Simulation summary

[HSE06@PBE] Y2SSe2 [P-6m2]: calculated smallest direct gap = 2.648 eV
[HSE06] InSbSe3 [R3m], 2D form, thickness 1 layer: calculated smallest direct gap = 1.741 eV; vs experimental value: bulk InSbSe3 (Pnma): band gap = 0.92 eV (optical measurement)
[r²SCAN] (110)-oriented xenotime yttrium phosphate surface [I41/amd], film 7.3 angstroms in thickness: calculated smallest direct gap = 5.307 eV; vs experimental value: bulk YPO4 (I41/amd): optical gap = 8.55 eV (powder, 7 K, exciton peak in VUV luminescence excitation spectrum)
[PBE+D3(BJ)+SOC] WZ aluminum arsenide: calculated smallest direct gap = 1.676 eV; vs experimental value: AlAs (zincblende, F-43m): smallest direct gap = 3.02 eV (300 K, earlier measurement quoted from literature)